Simulation summary

C6H18SSi2 (C2/c), at 8 GPa by r2SCAN+rVV10 => calculated direct band gap 4.939 eV
LiNbO3-type MgTiO3 (R3c), -1% biaxial strain in the (0001) plane by HSE06 => calculated direct band gap 5.410 eV, direction-averaged hole mass mh (harmonic mean) 1.904 mₑ, E_strained − E_unstrained 2.612 meV atom⁻¹, average in-plane stress (tensile positive) -4.182 GPa; vs measured: unstrained MgTiO3 (R-3): band gap 3.7 eV (298 K)
Ir8Te5S7 (P1), biaxially strained by -2.4% in the (001) plane by HSE06 => calculated direct band gap 0.572 eV, median photon energy of the optical transitions 3.268 eV
Al4Ca2SrO9 (R32) by evGW0@r2SCAN => calculated direct band gap 5.390 eV
Bi2As2Se3Te3 (R3m) by HSE06 => calculated direct band gap 0.611 eV
SnAl2MgO6 (R3) by HSE06 => calculated direct band gap 5.298 eV
Ge2SeTe, atomically thin sheet by HSE06 => calculated direct band gap 1.327 eV
C6H2Cl4 (P2_1/c) by HSE06+D3(BJ) => calculated direct band gap 4.619 eV, direction-averaged hole mass mh (harmonic mean) 2.354 mₑ
InCdRbI4Br2 (C2), biaxially strained by +0.75% in the (001) plane by HSE06 => calculated direct band gap 3.042 eV, E_strained − E_unstrained 0.357 meV atom⁻¹, average in-plane stress (tensile positive) 0.195 GPa
Ca4GeTeSe4 (I4/m) by HSE06 => calculated direct band gap 1.877 eV
SnPbTe2 (P-1) by HSE12 => calculated direct band gap 1.006 eV
Li2RbBrCl2 (Immm), ε = +1.6% along [010], all other strain components zero by TASK => calculated direct band gap 8.161 eV
AlN (F-43m), at 6 GPa by HSE06 => calculated direct band gap 5.860 eV; vs measured: AlN (F-43m): smallest direct gap 5.93 eV (film, spectroscopic ellipsometry)
CaIn2SrCl6 (R3) by mTASK => calculated direct band gap 6.150 eV
beryllium telluride (F-43m), biaxially strained by +1.6% in the (111) plane by HSE06 => calculated direct band gap 4.308 eV, direction-averaged hole mass mh (harmonic mean) 0.287 mₑ, E_strained − E_unstrained 5.057 meV atom⁻¹, average in-plane stress (tensile positive) 2.211 GPa; vs measured: unstrained BeTe (F-43m): smallest direct gap 4.1 eV (298 K)
Al2BAs3 (Imm2), applied [001]–[100] shear of +2.25% by GW (G0W0@r2SCAN) => calculated direct band gap 1.828 eV
ZrSe2O6 (P-3m1), biaxially strained by +3% in the (0001) plane by SCAN+rVV10 => calculated direct band gap 4.372 eV
carbonyl sulfide (R3m) by DD-r2SCANH => calculated direct band gap 8.831 eV
C9H7N5 (P-1) by r2SCAN+D3(BJ) => calculated direct band gap 3.920 eV
CdMgSe2 (P-4m2) by HSE06 => calculated direct band gap 2.378 eV, Voigt–Reuss–Hill shear modulus 16.96 GPa, Young's modulus (Voigt–Reuss–Hill average) 45.71 GPa, elastic stiffness coefficient c11 78.16 GPa, elastic stiffness coefficient c12 29.58 GPa, elastic stiffness coefficient c13 43.65 GPa
Cd2PbSTe2 (Imm2), biaxially strained by +1% in the (001) plane by DD-PBE0 => calculated direct band gap 1.838 eV
tetrafluorobenzene (P2_1/c), pressurized to 2 GPa by rVV10 => calculated direct band gap 3.977 eV
AgLa5S8 (I-4), ε_biax = +1.6% in the (100) plane, all other strains zero by HSE06 => calculated direct band gap 2.827 eV, E_strained − E_unstrained 5.041 meV atom⁻¹, average in-plane stress (tensile positive) 2.272 GPa
C14H14N4O6 (P-1) by RS-DDH => calculated direct band gap 5.214 eV
lutetium(III) selenide (R-3m) by PBEsol => calculated direct band gap 2.120 eV
lead metatantalate (Pmma) by HSE06 => calculated direct band gap 4.400 eV
BiBa5PO2 (Cm) by HSE06 => calculated direct band gap 1.758 eV
GaYI2Cl2 (P-1), biaxially strained by -2% in the (001) plane by DD-r2SCANH => calculated direct band gap 3.263 eV
Ga2PdF8 (C2/m) by HSE06 => calculated direct band gap 2.855 eV
Li2BaSiSTeSe2 (Cm) by LDA => calculated direct band gap 1.385 eV
germanium diselenide (I-42d), biaxially strained by -0.5% in the (110) plane by HISS => calculated direct band gap 3.212 eV; vs measured: unstrained GeSe2 (P21/c): band gap 2.5 eV (crystalline)
ZrLa2MgO6 (R-3), ε_biax = +1.5% in the (0001) plane, all other strains zero by HSE06 => calculated direct band gap 5.961 eV, median photon energy of the optical transitions 10.09 eV, E_strained − E_unstrained 6.753 meV atom⁻¹, average in-plane stress (tensile positive) 5.774 GPa